DFT results

At the SevenNet-0 (machine-learned potential) level, MgTiO₃ (space group R3̄c, No. 167) shows a volume of 10.5 Å³/atom. Experimentally, MgTiO3 (R-3) has a volume of 10.25 Å³/atom (diffraction).
At the SevenNet-0 (machine-learned potential) level, ordered NiPtGe₀.₅Si₁.₅ (space group Pm, No. 6) shows a volume of 14.1 Å³/atom.
According to CHGNet 0.3.0 (machine-learned potential), 8H-SiC (space group P63mc) (+0.75% biaxial strain in the (0001) plane) has a volume of 10.6 Å³/atom. In the lab, unstrained SiC (8-layer polytype, P63mc) shows a volume of 10.34 Å³/atom (diffraction).
According to PBE, zincblende GeC has a volume of 12.3 Å³/atom.
According to PET-OMAD-S (machine-learned potential), Sn2Cu (space group I4/mmm) has a volume of 20.9 Å³/atom.
At the CHGNet 0.3.0 (machine-learned potential) level, NaCsGeCl₆ (space group F4̄3m, No. 216) (+1.6% biaxial strain in the (110) plane) shows a volume of 31.8 Å³/atom.
At the rVV10 level, ordered W₀.₅Mo₀.₅Te₂ (space group P6̄m2, No. 187) (-1.6% uniaxial strain along [1-100]) shows a volume of 26.4 Å³/atom.
At the EAM (force field) level, WMo₂ (space group C2/m, No. 12) (+1% biaxial strain in the (001) plane) shows a volume of 16.0 Å³/atom.
At the SevenNet-0 (machine-learned potential) level, Cd2HgSe3 (space group Imm2) shows a volume of 30.3 Å³/atom.
According to SevenNet-0 (machine-learned potential), Li₂PNO₂ (space group Cmc2₁, No. 36) (+1% biaxial strain in the (010) plane) has a volume of 10.0 Å³/atom.
At the PET-OMAD-S+D3(BJ) (machine-learned potential) level, ordered In₀.₅Ga₀.₅S₀.₂₅Se₀.₇₅ (space group R3m, No. 160) (-0.8% biaxial strain in the (0001) plane) shows a volume of 24.1 Å³/atom.
According to PBEsol, ordered Ba₀.₅Sr₀.₅TiO₃ (space group R3m, No. 160) has a volume of 12.2 Å³/atom.
According to CHGNet 0.3.0 (machine-learned potential), WZ AlAs (+2% biaxial strain in the (0001) plane) has a volume of 23.9 Å³/atom. As measured, unstrained AlAs (F-43m) has a volume of 22.67 Å³/atom (diffraction).
At the PBEsol level, ThCN (space group C2/m) (-1% biaxial strain in the (100) plane) shows a volume of 16.3 Å³/atom.
According to PBE, CsCl-type CoAl has a volume of 11.6 Å³/atom.
According to PBEsol, cubic perovskite SrSnO₃ has a volume of 13.9 Å³/atom. When SrSnO3 (Pnma) is measured, the volume is 13.13 Å³/atom (diffraction).